Crystal & Symmetry & Case & lab value & Method & Remark & Result \\
\hline
orthorhombic IrCo & Pnma & (100) surface, 9.1-Å-thick slab & - & DFT (PBEsol) & - & magnetic moment 0.78 μB/atom \\
6R-TaSe$_{2}$ & - & - & - & vdW-DF2 & - & density of states within about 0.4 eV of the Fermi energy 0.573 states/eV per atom \\
Ca2PbI6 & P-31m & neutral Pb-on-Ca antisite, 27-atom cell, from the pure elements & - & MACE-MPA-0+D3(BJ) (machine-learned potential) & - & defect formation energy 3.09 eV \\
tetragonal YFe$_{2}$Ge$_{2}$ & I4/mmm & (100) surface, 7.9-Å-thick slab & - & CHGNet 0.3.0 (machine-learned potential) & - & surface energy σ 1.01 J/m2 \\
monoclinic In$_{4}$Al$_{3}$P$_{3}$As$_{4}$ & Cm & Hg atom occupying an Al lattice site (site 2 of 3), sublattice concentration 1/9 & - & DFT-LDA & doubtful & net spin magnetic moment per cell 0.000 μ_B; largest on-site spin moment 0.000 μ_B \\
orthorhombic CuMoO$_{4}$ & Cmcm & (100) surface, 8.4-Å-thick slab & - & HSE06 hybrid DFT & doubtful & largest on-site spin moment 0.803 μ_B \\
Bi2Te2S & C2/m & - & Bi2Te2S (R-3m): band gap 0.22 eV (polycrystal, from the Seebeck coefficient against temperature) & LDA (VWN) & doubtful: the gap is so narrow that the bands may be crossed or inverted & calculated band gap 0.14 eV \\
hexagonal Fe$_{3}$C & P6$_{3}$22 & neutral C interstitial, 24-atom host supercell, C-rich regime & - & HSE06 hybrid DFT & doubtful: it includes the strain energy of another functional's geometry & defect formation energy 3.25 eV \\
monoclinic Nb$_{2}$GeO$_{6}$ & Cc & Bi atom occupying a Nb lattice site (site 1 of 2), x_Bi = 12.5% & - & HSE06 hybrid DFT & - & calculated widest DOS gap near the Fermi level E$_{F}$ 1.529 eV; calculated energy separation between the highest filled and lowest empty states 1.529 eV \\
tetragonal BaSn$_{2}$Ge$_{2}$ & I4/mmm & (100) surface, 7.4-Å-thick slab & - & DFT (PBEsol) & - & surface energy σ 0.43 J/m2 \\
Sb2TeSe2 & C2/m & - & - & BEEF-vdW & - & Hill shear modulus 11.92 GPa; VRH Young's modulus 28.44 GPa; maximum zone-centre vibrational frequency of the computational cell 187.3 1/cm; mixing enthalpy with respect to R$\bar{3}$m Sb$_{2}$Te$_{3}$ and R$\bar{3}$m Sb$_{2}$Se$_{3}$ -8.785 meV per atom; VRH Poisson's ratio 0.193; longitudinal sound velocity v$_{l}$ (polycrystalline) 2.372 km/s \\
tetragonal Cu$_{5}$Al$_{4}$ & I4/mmm & - & - & DFT (PBEsol) & without LO-TO splitting & top zone-centre optical mode 325 1/cm \\